First-principles data

Compound, Symmetry, Case, Theory, Remark, Result, experimental value
SnSi5Ge6, Cm, -2.4% uniaxial strain along [100], GFN1-xTB (tight binding), -, strain energy 4.757 meV atom⁻¹; uniaxial stress σ (positive in tension) -2.679 GPa, -
copper dialuminide (CuAl2), P-3m1, -, PET-OMat-S (machine-learned potential), -, V/N 14.7 Å³/atom, CuAl2 (I4/mcm): volume 14.96 Å³/atom (diffraction)
TiCrCN, P4/mmm, -, LAK, not the ground state, D(E) averaged from about 0.2 eV below to about 0.2 eV above EF 0.099 states/eV per atom; spin polarization near the Fermi level 16.92 %; largest atomic spin magnetic moment 2.708 Bohr magnetons, -
InSbTe3, -, 2D slab, AM05, doubtful, ionization potential 4.74 eV, -
CaCdGeP2, P63mc, "ε_[11-20] = -1%, uniaxial", SevenNet-l3i5 (machine-learned potential), -, strain energy 0.316 meV atom⁻¹; uniaxial stress σ (positive in tension) -0.432 GPa, -
L12 Ni3Fe, Pm-3m, "ε_[001] = +1%, uniaxial", LDA, -, magnetic moment per atom 1.14 μB per atom, "unstrained Ni3Fe (Cu3Au type, Pm-3m): saturation moment per atom 1.2 μB (0 K, ordered state)"
anatase titanium dioxide, I41/amd, (001) plane strained biaxially by +1.5%, PBEsol, -, strain energy 4.391 meV atom⁻¹; mean in-plane stress σ∥ (positive = tensile) 4.346 GPa, -
Zr4S5Se3, P3m1, -, HSE06, -, theoretical bandgap energy 0.69 eV, -
lithium chromium rhodium oxide LiCrRhO4, Imma, -, r2SCAN, -, largest atomic spin magnetic moment 2.760 Bohr magnetons, -
nickel bismuth hafnium oxide NiBi2HfO6, R3, -, MACE-MPA-0 (machine-learned potential), -, elastic modulus C44 49.92 GPa; ν_VRH 0.305; polycrystalline P-wave velocity 4.368 km/s; polycrystalline shear wave velocity 2.312 km/s; θD^el 322.2 K, -
aluminum nitride (AlN), F-43m, -, r2SCANh, -, theoretical bandgap energy 4.63 eV, "band gap 5.34 eV (zinc blende, indirect)"
orthorhombic perovskite barium titanate, -, -, PBEsol, -, lowest ω_opt(Γ) (< 0 if imaginary) -76.51 cm^-1; mean electronic dielectric constant ε∞ 6.021; static refractive index n(0) averaged over directions 2.454, "refractive index 2.395 (orthorhombic, at 589 nm, least principal value); BaTiO3 (P4mm): electronic permittivity 5.76 (square of refractive index)"
η-Fe5Si3, -, -, PBE, -, E_f -0.38 eV/atom, formation enthalpy -245 kJ/mol (298 K)
FeAg3, Pm-3m, -, PET-OMat-S (machine-learned potential), not the ground state, V/N 16.7 Å³/atom, -
YAlN2, P4/mmm, -, PBE, -, V/N 12.2 Å³/atom, -
FeCo2Ni4Au intermetallic, Pmm2, (100) plane strained biaxially by -1%, PBE, -, D(E) averaged from about 0.2 eV below to about 0.2 eV above EF 0.994 states/eV per atom; spin polarization near the Fermi level -68.60 %; largest atomic spin magnetic moment 2.655 Bohr magnetons, -
B1 magnesium selenide, -, -, r2SCAN, -, mean electronic dielectric constant ε∞ 5.757; static refractive index n(0) averaged over directions 2.399; birefringence Δn (ne − no) 0.000, "electronic permittivity 5.9 (rock salt), refractive index 2.44 (rock salt, at 589 nm)"
Ir3Al intermetallic, Pm-3m, in the unit cell of Ir3In, AM05, -, D(E) averaged from about 0.2 eV below to about 0.2 eV above EF 1.136 states/eV per atom; mean carrier speed at the Fermi energy 3.109 10⁵ m/s, -
In2AsSb, P-4m2, -, PET-MAD-S 1.6 (machine-learned potential), -, V/N 31.6 Å³/atom, -
LuInTa2O8, P2, "+3% biaxial strain in the (001) plane, other dimensions held", r2SCAN, -, effective mass of electrons 1.94 m_e, -
Li5SbO5, C2/m, "ε_[001] = +3%, uniaxial", GLLB-SC, -, effective mass of electrons 0.61 m_e, -
cadmium tin oxide CdSnO2, -, "2D slab, in the unit cell of PbSnO2", PBEsol, -, electron affinity (EA) 3.08 eV, -
B3PAsSb, Cm, -, PBEsol, -, effective mass of electrons 0.29 m_e, -
lithium tantalum niobium oxide Li2TaNbO6, Pmm2, -, LAK, doubtful: it includes the strain energy of another functional's geometry, E_f -2.79 eV/atom, -
Hg2STe, P3m1, (0001) plane strained biaxially by -1%, PBEsol, -, strain energy 1.605 meV atom⁻¹; mean in-plane stress σ∥ (positive = tensile) -0.754 GPa, -
gallium aluminum oxide Ga3AlO6, Cm, sheared by +1.5% between the [100] and [010] axes, PBEsol, -, effective mass of electrons 0.27 m_e, -
tungsten molybdenum sulfide WMoS4, -, 2D slab, HSEsol, -, electron affinity (EA) 3.87 eV, -
calcium cadmium oxide CaCdO2, P4/mmm, (001) plane strained biaxially by +2.4%, LDA, -, theoretical minimum direct band gap 1.324 eV, "unstrained Cd0.5Ca0.5O (alloy, Fm-3m): optical gap 2.83 eV"
SrTiB4C4, P4/m, -, PBEsol, -, E_f -0.15 eV/atom, -
GeSi2N4, Pm, sheared by +1.5% between the [010] and [100] axes, GFN1-xTB (tight binding), -, effective mass of electrons 0.88 m_e, -
LiBe2SiGe, P4/nmm, (001) plane strained biaxially by -1.5%, LDA, -, theoretical bandgap energy 0.00 eV, -
CoCu2, Fm-3m, -, PBEsol, -, D(E) averaged from about 0.2 eV below to about 0.2 eV above EF 1.707 states/eV per atom; spin polarization near the Fermi level -78.21 %; largest atomic spin magnetic moment 1.529 Bohr magnetons, -